Q: What does PBE+U give for CoAuF3 (R-3c)?
A: The maximum site-projected spin moment is 2.820 μ_B.

Task: estimate the revTPSS result for thortveitite (Sc2Si2O7) (remark: doubtful: it includes the strain energy of another functional's geometry).
Answer: ΔEf -3.21 eV atom⁻¹

Task: estimate the DFT-r2SCAN result for Ba3HfTi2O9 (Pmm2) (remark: doubtful).
Answer: orientationally averaged effective hole mass (harmonic average) 1.301 m_0

Q: What does DFT-PBEsol give for Ru2SnPb3O9 (P4/mmm) (under biaxial strain of +4.5% in the (001) plane, other dimensions fixed)?
A: The average nearest-neighbor distance is 2.188 angstrom, the distance from oxygen to the closest atom in its first coordination shell is 1.928 angstrom and the maximum first-shell bond length around oxygen is 2.081 angstrom.

Q: What does PBE0@PBE give for WMoSe4 (P-6m2) (-0.75% uniaxial strain along [0001])?
A: The computed band gap Eg is 1.81 eV.
Experimentally, Mo0.5W0.5Se2 (monolayer, P63/mmc) has an optical gap of 1.63 eV (monolayer, 12 K, photoluminescence).

Q: What does DFT-r2SCAN give for w-BN?
A: The computed minimum direct band gap is 8.988 eV.
Experiment gives BN (hexagonal (layered), P63/mmc) a smallest direct gap of 6.42 eV (film, 300 K, photocurrent excitation spectroscopy).

Task: estimate the GFN1-xTB (tight binding) result for AgCuCl2 (R3m).
Answer: V/N 23.7 Å3/atom

Q: What does DFT (LDA) give for BeY3PS4 (P-43m)?
A: The orientationally averaged effective hole mass (harmonic average) is 1.023 m_0.

Q: What does rSCAN give for VN (P63/mmc) (-2% (0001) biaxial strain)?
A: The average DOS within approximately ±0.2 eV of the Fermi level is 0.375 states/eV per atom and the average Fermi velocity is 3.013 10⁵ m/s.

Q: What does DFT-PBEsol give for VPtNi (C2/c) (+2.4% biaxial strain in the (001) plane, other dimensions held)?
A: The computed band gap Eg is 0.00 eV.

Task: estimate the DFT-PBE result for Co2Pt2PdNi (C2/m) (at 3 GPa).
Answer: lattice parameter a 8.241 angstrom, unit-cell parameter b 3.797 angstrom, c 5.276 angstrom, mass per unit volume 14.13 g cm⁻³, average nearest-neighbor distance 2.619 angstrom and distance from nickel to the closest atom in its first coordination shell 2.636 angstrom

Task: estimate the DFT-PBE result for Al4Mg (R-3m).
Answer: mass per unit volume 2.494 g cm⁻³, average nearest-neighbor distance 2.870 angstrom, lattice parameter a 2.921 angstrom, c 35.75 angstrom and mean distance d_avg of the 12 nearest atoms from the Mg site 2.967 angstrom

Q: What does PBE+D3(BJ) give for ordered Cd0.5Zn0.5S0.5Se0.5 (P3m1) (+3.6% strain applied along the [0001] axis) (remark: without LO-TO splitting)?
A: The top zone-centre optical mode is 264 cm-1.

Q: What does DFT-PBE give for LuYO3 (P3m1) (-1.5% (0001) biaxial strain)?
A: The out-of-plane strain ε⊥ for the (0001) orientation is 1.635 %.

Q: What does DFT-PBE give for rock-salt YN (Fm-3m)?
A: The V/N is 14.8 Å3/atom.
In experiments on YN (Fm-3m), the volume is 14.50 Å³/atom (diffraction).

Task: estimate the DFT-PBEsol result for ZnPbSe2 (R-3m) (-1.2% (0001) biaxial strain).
Answer: out-of-plane strain ε⊥ for the (0001) orientation 1.165 %